First-principles data

Within r²SCAN+rVV10, BiSnF₅ in #9 is found to have a calculated bandgap energy of 3.9 eV. Within r2SCAN, CaNb₂S₆ in #1 is found to have a calculated bandgap energy of 0.0 eV. B4AsP3 in P-43m was studied in HSE06, where its calculated bandgap energy equals 1.9 eV. Within r2SCAN, La₂NbO₄ in #121 is found to have a calculated bandgap energy of 0.2 eV. Within HSE06, FeCN3H6Se2 in P-1 is found to have a calculated bandgap energy of 2.5 eV. Within HSE06, CaSc₂O₃ in #164 is found to have a calculated bandgap energy of 0.0 eV. Within r2SCAN, IrAl3 in P63/mmc is found to have a calculated bandgap energy of 0.0 eV. Within evGW0, ZnGeP2 in P-4m2 is found to have a calculated bandgap energy of 1.1 eV. Experimentally, ZnGeP2 (I-42d) has a band gap of 2.0 eV (single crystal, absorption edge and electroreflectance). Within HSE06, Fr₄SrCdTe₄ in #23 is found to have a calculated bandgap energy of 2.5 eV. Within r2SCAN, alpha-Sr2CrO4 in I4/mmm is found to have a calculated bandgap energy of 0.0 eV. In the lab, Sr2CrO4 (I4/mmm) shows a band gap of 0.3 eV (film, in-plane optical conductivity). ZnBe4Te5 in I-4m2 was studied in r²SCAN+rVV10, where its calculated bandgap energy equals 2.2 eV. Be₃SiB₂ in #137 was studied in HSE06, where its calculated bandgap energy equals 0.4 eV. LaYIrO₅ in #12 was studied in HSE06, where its calculated bandgap energy equals 1.5 eV. Within HSE06, Cs₃MgInSn₃ in #19 is found to have a calculated bandgap energy of 1.3 eV. LuOCl (lutetium oxychloride) in #129 was studied in G0W0 with spin-orbit coupling, where its calculated bandgap energy equals 7.2 eV. Ni₂Pd₅Cu₄Au in #123 was studied in PBEsol, where its calculated bandgap energy equals 0.0 eV. Within HSE06, Mo2O3 in Pbcn is found to have a calculated bandgap energy of 0.4 eV. Within r²SCAN+U, perovskite potassium vanadium trifluoride is found to have a calculated bandgap energy of 2.8 eV. TiGaSn in #63 was studied in r2SCAN, where its calculated bandgap energy equals 0.0 eV. Within r2SCAN, TiW₃Si₂ in #153 is found to have a calculated bandgap energy of 0.0 eV. Within r2SCAN, YC₃N₅ in #14 is found to have a calculated bandgap energy of 2.5 eV. AuTaO4 in P-1 was studied in r2SCAN, where its calculated bandgap energy equals 1.5 eV. MoMnC in #14 was studied in r2SCAN, where its calculated bandgap energy equals 0.0 eV. Within r2SCAN, Ni3AlSn in Pm is found to have a calculated bandgap energy of 0.0 eV.